Computed values

Crystal; Space group; Case; experiment; Theory; Volume per atom [A^3/atom]
Sr₂BN₂Cl; #166; -; Sr2BN2Cl (Pnma): volume = 19.73 Å³/atom (diffraction); PBEsol; 20.1
Cs₂ThSnS₄; #10; -; -; r2SCAN; 31.8
AlSiP; #156; -3% uniaxial strain along [0001]; -; WC; 20.4
LaYIr₂B₂N₂; #99; -; -; LDA; 13.2
Tl₃InP₂Bi₂; #5; -; -; r2SCAN; 33.2
CdZn₂SSe₂; #8; -; -; r2SCAN; 23.4
NiAuAl2; P3m1; -; -; OFR2; 14.6
Cs₂ZrCl₆ (cesium hexachlorozirconate); #164; +1.5% uniaxial strain along [1-100]; unstrained Cs2ZrCl6 (Fm-3m): volume = 31.31 Å³/atom (diffraction); HSE06; 33.2